crystal & symmetry & case & functional & remark & volume per atom [Å^3/atom] & observed \\
\hline
PtMn & Pm-3m & - & DFT-PBEsol & not the ground state & 14.6 & PtMn (P4/mmm): volume = 14.66 Å³/atom (diffraction) \\
CdSiN$_2$ & I-42d & at 15 GPa & DFT (LDA) & - & 10.7 & - \\
Sc$_4$PSe$_3$ & Pm-3m & -1% biaxial strain in the (111) plane & HSE03 & - & 19.5 & - \\
Ti$_3$S$_3$Se$_2$Te & R3 & at 1 GPa & HSE06+D3(BJ) & - & 19.5 & - \\
inverse perovskite Sr$_3$NSb & - & -2% biaxial strain in the (001) plane & DFT-r2SCAN & - & 27.1 & - \\
AuAlS$_2$ & R-3m & - & DFT (LDA) & - & 18.6 & - \\
K$_3$TaSeTe$_3$ & R3m & +2.4% uniaxial strain along [1-100] & DFT-PBEsol & - & 36.1 & - \\
PdNb$_2$S$_4$Se$_2$ & C2/m & +0.5% uniaxial strain along [010] & rVV10 & - & 21.0 & - \\
Y2HfAs3 & P-3m1 & - & PET-OMAD-S (machine-learned potential) & - & 21.9 & - \\
Pd$_5$Pb & R32 & - & DFT-HSE06 & - & 16.1 & - \\
Al3Te2Se & C2/m & - & HISS & - & 22.9 & - \\
HfNb$_2$TiN$_2$ & Pm & - & r²SCAN+SOC & - & 13.6 & - \\
YScTi & I4mm & - & DFT-r2SCAN & - & 24.6 & - \\
Cu$_4$SnGeS$_6$ & Cm & +3% biaxial strain in the (100) plane & AM05 & - & 19.8 & - \\
wolframite-type NiMoO$_4$ & P2/c & -3% biaxial strain in the (001) plane & DFT-HSE06 & not the ground state & 10.2 & - \\
Zr$_4$AgSnC$_2$ & P-6m2 & - & MACE-MPA-0 (machine-learned potential) & - & 17.7 & - \\
YWO$_4$ & Cmmm & -1% biaxial strain in the (001) plane & DFT-PBEsol & - & 12.7 & - \\
fluorite-type SnO$_2$ & - & - & rigid-ion Morse (force field) & - & 10.9 & SnO2 (P42/mnm): volume = 11.92 Å³/atom (diffraction) \\
Au$_2$CrO$_2$ & P-3m1 & -0.5% biaxial strain in the (0001) plane & MS-PBEl & - & 13.0 & - \\
ordered Sb$_2$Se$_{0.5}$S$_{0.5}$ & P-1 & - & r²SCAN+rVV10 & - & 31.9 & - \\
RhSn$_2$ & Fm-3m & +2% biaxial strain in the (001) plane & DFT-PBEsol & - & 21.4 & unstrained RhSn2 (I4/mcm): volume = 19.25 Å³/atom (diffraction) \\
ordered Mg$_{0.5}$Cd$_{0.5}$O & R-3m & - & DFT-r2SCAN & - & 11.2 & - \\
ThSi2-type YSi$_2$ & - & +3% biaxial strain in the (110) plane & DFT-HSE06 & - & 20.0 & unstrained YSi2 (P6/mmm): volume = 17.71 Å³/atom (diffraction) \\
BaMg & P4/mmm & - & MS1 & - & 41.7 & - \\